Simulation summary

crystal	space group	system	theory	remark	result	lab value
VP$_{2}$S$_{6}$	R3	two-dimensional structure, 1 monolayer	TASK	-	net magnetization 0.11 μB/atom	-
ZrIr$_{2}$Ni	P4/mmm	Fe at the Ni position (FeNi), substitution level 1/8	DFT-r2SCAN	doubtful	a-axis lattice constant 3.945 Å; c-axis length 3.801 Å; average nearest-neighbor distance at the 12-coordinate dopant site 2.766 Å; relative change in volume per atom 0.526 %	-
Sr$_{2}$AuZn$_{3}$	Fmmm	neutral vacant Zn site (VZn) (site 2 of 2), supercell size: 36 atoms	DFT-PBEsol	-	average DOS within approximately ±0.4 eV of the Fermi level 0.613 states/eV per atom	-
Ba$_{3}$LaAu$_{4}$	P4/mmm	neutral La antisite on the Ba site (LaBa) (8-fold site), supercell size: 32 atoms	DFT-PBEsol	-	average DOS within approximately ±0.4 eV of the Fermi level 0.741 states/eV per atom	-
CsRb$_{2}$Ag$_{3}$AsP	R3m	-	DFT-r2SCAN	-	compression modulus 24 GPa	-
MgAgSn	F$\bar{4}$3m	neutral Mg antisite on the Ag site (MgAg), 24-atom supercell, referenced to the pure elements	DFT (LDA)	doubtful: it includes the strain energy of another functional's geometry	formation energy 0.52 eV	-
Ta$_{3}$WMo$_{2}$	Cmmm	(100) face, 4.6 Å thick	HSEsol+SOC	-	calculated E$_{g}$ 0.00 eV	-
Pt$_{3}$AgCu$_{8}$	Pmmm	Zn at the Pt position (ZnPt) (next to 12 Cu), substitution level 1/12	DFT-r2SCAN	-	energy of substitution 0.08 eV	-
Hf$_{2}$Mn$_{3}$Fe	P6$_{3}$/mmc	(10$\bar{1}$0) face, 4.2 Å thick	DFT-r2SCAN	-	net magnetization 2.01 μB/atom	-
MoIr3Al2	P4/mmm	-	DFT-r2SCAN	-	volume 13.8 Å³/atom	-
CaAu$_{7}$	Fm$\bar{3}$m	neutral Au self-interstitial (Au$_{i}$), supercell size: 32 atoms	optB88-vdW	-	average DOS within approximately ±0.4 eV of the Fermi level 0.284 states/eV per atom	-
Cu$_{3}$AgCd$_{2}$Si$_{2}$S$_{4}$Te$_{4}$	C2	-	DFT-PBEsol	-	energy relative to the composition-weighted average of Cu$_{2}$CdSiS$_{2}$Te$_{2}$ and Ag$_{2}$CdSiS$_{2}$Te$_{2}$ in their Fmm2 forms 3.050 meV atom⁻¹	-
Sb$_{2}$SeTe$_{2}$	P$\bar{1}$	-	HSE06+D3	-	volume 30.5 Å³/atom	Sb2SeTe2 (R-3m): volume 30.32 Å³/atom (302 K, diffraction)
Co$_{3}$PdNi$_{6}$	P2$_{1}$/m	(010) face, 5.2 Å thick	DFT-r2SCAN	-	γ$_{surf}$ 2.37 J/m²	-
Ag$_{7}$Cu$_{3}$	P4mm	(110) face, 8.0 Å thick	DFT-r2SCAN	-	work function φ 4.29 eV	-
ScInS$_{3}$	Cmc2$_{1}$	-	r2SCAN+rVV10	-	CBM effective mass 1.21 m0	-
Ti2SnPtSe8	C2/m	sheet, 1 layer	HSE06+D3	-	calculated minimum vertical band gap 0.992 eV	-
Ru$_{3}$CuAl$_{6}$	Amm2	(010) face, 4.3 Å thick	DFT-PBEsol	-	γ$_{surf}$ 1.86 J/m²	-
PtAu$_{8}$	I4/mmm	(001) face, 4.1 Å thick	DFT-PBEsol	-	average DOS within approximately ±0.2 eV of the Fermi level 0.326 states/eV per atom	-
TlCrVI$_{6}$	P312	(11$\bar{2}$0) face, 7.1 Å thick	PBEsol+DMFT	-	largest persistent d-electron local moment in the paramagnet 4.059 μ_B; largest instantaneous d-electron local moment 4.143 μ_B	-
Sr$_{2}$Ir$_{3}$Rh	R$\bar{3}$m	neutral vacant Sr site (VSr), 24-atom supercell, referenced to the pure elements	DFT-r2SCAN	-	formation energy 3.16 eV	-
Cs$_{2}$Cd$_{2}$SPo$_{2}$	C2/m	-	BLYP	-	CBM effective mass 0.16 m0	-
YScAu$_{2}$Ga$_{2}$	-	(11$\bar{2}$0) thin film, around 9 Å in thickness	DFT-HSE06	-	calculated E$_{g}$ 0.00 eV	-
Mg$_{2}$AgAlS$_{4}$	I$\bar{4}$2m	(100) face, 11.3 Å thick	DFT-PBEsol	-	γ$_{surf}$ 0.89 J/m²	-